monoclinic Si<sub>5</sub>GeN<sub>8</sub> (Cc, No. 9), under +2.25% shear between [001] and [010]; HSE06@PBE; calculated bandgap energy 5.64 eV
rhombohedral B<sub>2</sub>Al<sub>5</sub>P<sub>2</sub>As<sub>5</sub> (R3m, No. 160); PBE+D3; calculated bandgap energy 0.46 eV
CrMoN2 (Cm), +2.4% biaxial strain in the (100) plane, other dimensions held; LDA; calculated bandgap energy 0.00 eV
PdAgCuIn (P3m1); PBEsol; calculated bandgap energy 0.00 eV
MoS<sub>2</sub> (moly disulfide), free-standing 2D crystal, in-plane strain: +0.5%, biaxial; r2SCAN+rVV10; calculated bandgap energy 0.00 eV
rhombohedral Sr<sub>4</sub>GeSeTe<sub>4</sub> (R3m, No. 160); PBEsol; calculated bandgap energy 0.95 eV
Ba3Sn2 (P43212), -1.5% uniaxial strain along [001]; LDA (remark: doubtful: the k-points may have missed a band edge, or a crossing of bands); calculated bandgap energy 0.48 eV
defect chalcopyrite mercury gallium sulfide (I-4, No. 82), uniaxial ε_[001] = +2%, ε<sub>⊥</sub> = 0; PBEsol; calculated bandgap energy 1.59 eV; vs expt.: unstrained HgGa2S4 (I-4): band gap 2.84 eV (300 K, same data interpreted as direct gap, unpolarized, optical measurements)
stishovite (silicon(IV) oxide), at 6 GPa; PW91; calculated bandgap energy 5.30 eV; vs expt.: SiO2 (P42/mnm) at ambient pressure: optical gap 8.75 eV (single crystal, 290 K, optical absorption threshold)
trigonal zirconium titanium carbide (Zr<sub>2</sub>TiC<sub>3</sub>) (P-3m1, No. 164); LDA; calculated bandgap energy 0.00 eV
tetragonal gadolinium ruthenium germanide (GdRu<sub>2</sub>Ge<sub>2</sub>) (I4/mmm, No. 139); PBEsol; calculated bandgap energy 0.00 eV
orthorhombic ZrSi<sub>2</sub>O<sub>6</sub> (C222, No. 21); PBE; calculated bandgap energy 5.09 eV
rhombohedral Cd<sub>5</sub>Sn intermetallic (R32, No. 155); PBEsol; calculated bandgap energy 0.00 eV
tetragonal chromium tungsten vanadium oxide (CrWVO<sub>6</sub>) (P-42<sub>1</sub>m, No. 113), under biaxial strain of -1.2% in the (001) plane; PBEsol; calculated bandgap energy 0.00 eV
triclinic potassium molybdenum sulfide (KMoS<sub>2</sub>) (P-1, No. 2); PBEsol; calculated bandgap energy 0.87 eV
orthorhombic AlBN<sub>2</sub> (Pmmn, No. 59), at 6 GPa; GW (G0W0 from PBE); calculated bandgap energy 4.29 eV
hexagonal MoP (molybdenum monophosphide) (P6<sub>3</sub>/mmc, No. 194); PBE; calculated bandgap energy 0.00 eV; vs expt.: MoP (P-6m2): band gap 0 eV (a metal, no gap)
Ga<sub>2</sub>S<sub>3</sub> (digallium trisulfide), free-standing 2D crystal; PBE; calculated bandgap energy 0.57 eV
cubic perovskite thallium manganese trifluoride, uniaxial strain ε = +2.25% along [001]; r2SCANh; calculated bandgap energy 3.83 eV
CaLaAlO4 (I4mm), +3% biaxial strain in the (110) plane, other dimensions held; PBE; calculated bandgap energy 2.99 eV
cubic barium metatitanate (Pm-3m, No. 221), under +2.25% shear between [110] and [001]; GW (G0W0 from PBE); calculated bandgap energy 2.97 eV; vs expt.: unstrained BaTiO3 (Pm-3m): band gap 3.41 eV (thermal gap from high-temperature equilibrium conductivity (above 600 C), conductivity minimum vs PO2)
rhombohedral yttrium aluminum gallium oxide (YAl<sub>2</sub>GaO<sub>6</sub>) (R3, No. 146); GW (G0W0 from PBE); calculated bandgap energy 6.25 eV
MgZn2-type ZrOs<sub>2</sub>; r2SCAN; calculated bandgap energy 0.00 eV; vs expt.: band gap 0 eV (C14, a metal, no gap)
AlYO3 (P3m1); PBE; calculated bandgap energy 2.95 eV